First-principles data

formula & symmetry & case & experimental value & theory & remark & result \\
\hline
beta-tin Ge & I41/amd & - & - & WC & - & density of states within about 0.2 eV of the Fermi energy 0.390 states/eV per atom; mean Fermi speed 13.55 10⁵ m/s \\
C54-TiSi2 & - & - & - & PBE & - & density of states within about 0.2 eV of the Fermi energy 0.357 states/eV per atom \\
TiMo3Al2C2 & P3m1 & - & - & MACE-MPA-0 (machine-learned potential) & - & lowest q = 0 optical phonon frequency ν_opt (minus sign if imaginary) 76.21 1/cm \\
GaNbC2 & #186 & ε_biax = +3% in the (11-20) plane & - & LAK & - & hole effective mass (harmonic mean over directions) 0.819 m₀ \\
PtAu & #123 & +1% equibiaxial strain in (110), other strain components zero & - & PBEsol & without LO-TO splitting & top zone-centre optical mode 167 1/cm \\
Na6AsBi & #187 & - & - & SevenNet-0 (machine-learned potential) & - & atomic volume 29 Å3/atom \\
Sc2InAlN4 & #166 & +2.4% equibiaxial strain in (0001), other strain components zero & - & PBE & - & effective mass of electrons 0.53 m₀ \\
MgNb2O6 & Cmmm & - & MgNb2O6 (magnocolumbite, Pbcn): density = 4.99 g/cm³ & PBE & - & theoretical density 4.813 g/cm3; mean NN distance 1.959 angstrom; lattice constant a 6.653 angstrom; lattice parameter b 6.801 angstrom; c-axis lattice parameter 9.335 angstrom \\
Ni2SSe & #156 & - & - & PW91 & - & density of states within about 0.2 eV of the Fermi energy 0.993 states/eV per atom; mean Fermi speed 3.572 10⁵ m/s \\
SiO2 & #141 & P = 1.5 GPa & SiO2 (P3221) at ambient pressure: volume = 12.54 Å³/atom (diffraction) & PET-MAD-S 1.6 (machine-learned potential) & - & atomic volume 8 Å3/atom \\
GaN & #187 & - & GaN (P63mc): band gap = 3.44 eV (direct) & GW (G0W0@PBE) & - & computed energy gap 2.3 eV \\
Ca2FeSbO6 & #11 & P = 4.5 GPa & - & HSE03 & not the ground state & magnetization M 0.5 μB per atom \\